Compound & Symmetry & System & Theory & Result & expt. \\
\hline
InSrGeH & P3m1 & - & r²SCAN+rVV10 & modulus of rigidity 35 GPa; Young's modulus 85 GPa & - \\
CuAu-ordered In$_{0.5}$Ga$_{0.5}$Sb & - & palladium dopant on an indium site (Pd$_{In}$) & the study of a defect (r²SCAN+rVV10, against HSE06's band edges) & defect formation energy at mid-gap under the most favorable growth conditions 1.61 eV & - \\
Ga$_2$Cu$_3$Pd$_3$ & P$\bar{4}$m2 & (112) face & r2SCAN meta-GGA & E$_{surf}$ 1.33 J/m² & - \\
SrCu2Sb2 & P4/nmm & - & HSE06 with spin-orbit coupling & decrease in the HSE06 bandgap on including SOC 0.00 eV & - \\
zinc telluride & F$\bar{4}$3m & - & r²SCAN+rVV10 & atomic volume 28.1 Å³ per atom & volume = 28.22 Å³/atom (diffraction) \\
BaLa8CoSi6O26 & P3 & - & r²SCAN+U & r2SCAN+U full-QHA orientation-averaged linear expansion coefficient α$_L$(300 K) 9.4 ×10⁻⁶ K⁻¹; fraction of the positive contribution to thermal expansion canceled by modes with negative Grüneisen parameters at 300 K (r2SCAN+U) 0.00 % & - \\
Nd2Si2O7 & Fd-3m & - & r2SCAN meta-GGA & modulus of rigidity 120 GPa; Young's modulus 305 GPa & Nd2Si2O7 (type A, P41): Young's modulus = 153 GPa (ceramic, 300 K, nanoindentation) \\
IrSr$_3$ & Cmcm & - & r²SCAN+rVV10 & E$_{form}$ -0.14 eV/atom & - \\
TiHf$_2$N & Immm & - & DFT (PBEsol) & density ρ 10.95 g/cm³; energy above the convex hull of competing phases 51 meV per atom; electronic DOS g(E$_F$) 0.56 per eV per atom & - \\
VZrGe & P4/nmm & (111) face & r2SCAN meta-GGA & E$_{surf}$ 1.97 J/m² & - \\
GaAu & Pnma & (110) face & RPBE & E$_{surf}$ 0.49 J/m² & - \\
HfSr$_6$O$_8$ & Fm$\bar{3}$m & - & HSE06 hybrid DFT & atomic volume 17.3 Å³ per atom & - \\